1. H2O10U3 (No. 2): r2SCAN meta-GGA volume 14 Å³/atom [experimental value: volume 14.16 Å³/atom (diffraction)]
2. Fe5Si3Zr (No. 176), spin-paired calculation: r2SCAN meta-GGA volume 12 Å³/atom
3. orthorhombic CuO2Sr: r²SCAN+U volume 14 Å³/atom
4. CaO5V2 (No. 59): r²SCAN+U+rVV10 volume 12 Å³/atom